Calculated properties

compound & symmetry & case & theory & remark & calculated band gap E$_{g}$ [eV] & measured \\
\hline
tetragonal BaSrTi$_{2}$Sn$_{4}$O$_{12}$ & No. 107 & biaxially strained by -2% in the (001) plane & HSE06 & - & 2.25 & - \\
Ca2Ta2O7 & Fd-3m & - & HSE06 & - & 3.77 & - \\
orthorhombic ZnSiN$_{2}$ & - & - & HSE06 & - & 4.83 & - \\
triclinic C$_{6}$H$_{17}$PN$_{2}$O$_{5}$ & No. 2 & - & rVV10 & doubtful: the cell isn't fully relaxed & 4.64 & - \\
cubic Ag$_{3}$Ga & No. 221 & - & r2SCAN & - & 0.00 & - \\
triclinic C$_{28}$H$_{14}$Cl$_{2}$N$_{4}$ & No. 2 & biaxially strained by +2.25% in the (001) plane & CAM-B3LYP & doubtful: the k-mesh, or the interpolation on it, may be too coarse & 1.65 & - \\
C54 RuAl$_{2}$ & - & biaxially strained by +2% in the (001) plane & HSE12 & - & 0.91 & unstrained RuAl2 (Fddd): band gap = 0.3 eV (polycrystal, 95% dense, Arrhenius fit of resistivity above 500 K) \\
orthorhombic LuZrSi$_{2}$ & No. 38 & lattice fixed to that of YLuSi$_{2}$ & PBEsol & - & 0.00 & - \\
VOF2 & Imm2 & spins up-up-down-down & r2SCAN+D3(BJ) & - & 1.37 & - \\
CoNi3Pd4 & R3m & on the lattice of CoNi3Cu4 & PBEsol & - & 0.00 & - \\
orthorhombic Hg$_{2}$Cd$_{3}$Se$_{4}$Te & No. 44 & - & HSE06 & - & 0.58 & - \\
rhombohedral VPt$_{2}$S$_{6}$ & No. 148 & AFM, alternating (10-11) planes & HSE06 & doubtful: the cells may differ in a second way, such as a distortion that only some of them made, so their differences needn't come from the stated change & 0.70 & - \\